{"formula": "dysprosium tantalate", "sg": "P2/c, #13", "xc": "r2SCAN", "volume [Å³/atom]": 12.2, "experimental value": "volume = 12.36 Å³/atom (diffraction)"}
{"formula": "Hf3Be5Tl", "sg": "R-3m, #166", "xc": "r2SCAN+rVV10", "volume [Å³/atom]": 15.0}
{"formula": "Sc3Hf2B4C2H2", "sg": "R-3m, #166", "xc": "r2SCAN", "volume [Å³/atom]": 10.6}
{"formula": "LuAgHg2", "sg": "Fm-3m, #225", "xc": "r2SCAN", "volume [Å³/atom]": 21.0}